Computed values

According to r2SCAN+rVV10, TlSbO3 (space group P-31c, No. 163) has a computed difference between the minimum direct gap and the fundamental band gap of the freestanding monolayer of 0.27 eV, a depth of the highest occupied state below the vacuum level in an isolated layer of 5.97 eV, a vacuum potential step across an isolated monolayer of 0.00 eV, a computed bandgap difference ΔEg (isolated layer minus bulk crystal) of 0.74 eV and a net sheet magnetisation of a free-standing layer of 0 μB per nm².
According to PBE activation and segregation energies in a Korhonen-type stress, solute and void model, polycrystalline Cu containing 0.105% B (grain size 120 nm, Σ5(310) boundaries) has a log₁₀(τ/h) of 2.75.
According to DFT-r2SCAN, GdCu4Al8 (space group I4/mmm, No. 139) has a magnetic moment of 0.00 Bohr magnetons per atom.
According to DFT-r2SCAN, BaNiAs (space group P2_1/c, No. 14) has an atomic volume of 24.3 Å³ per atom.
According to VASP (PBEsol with hybrid band edges), AlN with 2% GaN, doped with 10^15.2 cm⁻³ Mg, grown at 1250 °C with anion share 1 and 10^0 bar of hydrogen, annealed at 1250 °C (remark: hydrogen from H2 or its compound with the anion, whichever gives it the lower chemical potential) has an acceptor binding energy of 1.20 eV.
At the DFT-PBE level, a (110)-oriented surface of NaScPd2 (space group Fm-3m, No. 225) shows a WF of 3.43 eV.
According to our DFT code (PBEsol), Si: silicon with 1 Pt and 3 H added, in charge state +1, structure 8f5df9 has an E − E_start of -0.35 eV.
At the PET-MAD, on structures that it relaxed and DFT didn't level, a (210)-oriented surface of ZrRhGa (space group Pnma, No. 62) (remark: on (210), nearest to Ga and Zr) shows a MLIP energy of adjacent coadsorbed N2 fragments (MLIP-relaxed structures) of -0.47 eV.
At the r2SCAN+rVV10 level, NaY2Ru (space group Fm-3m) shows an E_form of 0.04 eV/atom.
At the DFT-r2SCAN level, Ca3(CN2)S2 (space group C2/m) shows an atomic volume of 18.8 Å³ per atom.
According to r2SCAN+rVV10, CuGeI3 (space group P-3m1, No. 164) has an energy relative to the most stable decomposition products of 7 meV per atom.
According to r2SCAN+rVV10, CdP2H6I2 (space group P2_1/c, No. 14) has an E_form of -0.23 eV/atom.
According to HSE06 with charge correction, and PBE+U band edges corrected to HSE06, the C point defect in the Al10Ga26N36 host has a trap energy measured from the top of the valence band of 1.157 eV and an emission energy of 2.25 eV.
According to VASP (PBEsol with hybrid band edges), Si:Al ([Al] = 10^18 cm⁻³) grown at 700 °C has a decimal logarithm of the hole number density per cubic centimetre of 17.93, an acceptor binding energy of 0.0327 eV and a supersaturation expressed as a chemical potential difference of -0.0602 eV.
At the r2SCAN+rVV10 level, Ruddlesden–Popper Cs2PbI2Cl2 shows an E_form of -1.68 eV/atom.
According to DFT-r2SCAN, PaOSe (space group P4/nmm) has a maximum magnetic moment on an individual atom of 0.74 μ_B, a saturation magnetization of 0.20 T, a magnitude of the spin polarization at the Fermi level of 80 % and an energy by which FM order is favored over the best competing order of 5 meV per magnetic atom.
As measured, LiCoO2 (R-3m) has a bulk modulus of 149 GPa. According to DFT-r2SCAN, lithiated spinel LiCoO2 has an incompressibility of 175 GPa.
At the DFT-r2SCAN level, a (100)-oriented surface of rock-salt ScN shows a γ_surf of 1.36 J m-2.
According to PBEsol barriers and modes in the five-frequency model, a dilute solid solution of antimony in copper held at 380 °C and −0.8 GPa (remark: positive pressure is hydrostatic tension) has a log10 of the impurity diffusion coefficient in cm² s⁻¹ of -15.58.
According to DFT-PBE, a (110)-oriented surface of Lu2Os (space group I4/mcm, No. 140) (alternative slab cut) has a γ_surf of 1.32 J m-2.
At the DFT-r2SCAN level, Li2CaSiO4 (space group I-42m, No. 121) shows a stabilisation energy of the self-trapped hole relative to the delocalised hole of 0.71 eV and a hole polaron level depth (ε_pol − E_VBM) of 2.18 eV.
In the lab, CeTe (Fm-3m) shows a volume of 31.95 Å³/atom (diffraction). At the DFT-PBE level, CeTe (space group Fm-3m) shows an atomic volume of 32.4 Å³ per atom.
According to our DFT code (PBE), a Σ5(310) Ir bicrystal with B and Ca at the boundary has an excess energy per unit grain boundary area of -0.976 J m-2, an energy of segregation of -1.87 eV per solute and an embrittling energy of 0.804 eV per solute.
At the r2SCAN+rVV10 level, CdBr (space group P-3m1, No. 164) shows a magnetic moment of 0.00 Bohr magnetons per atom.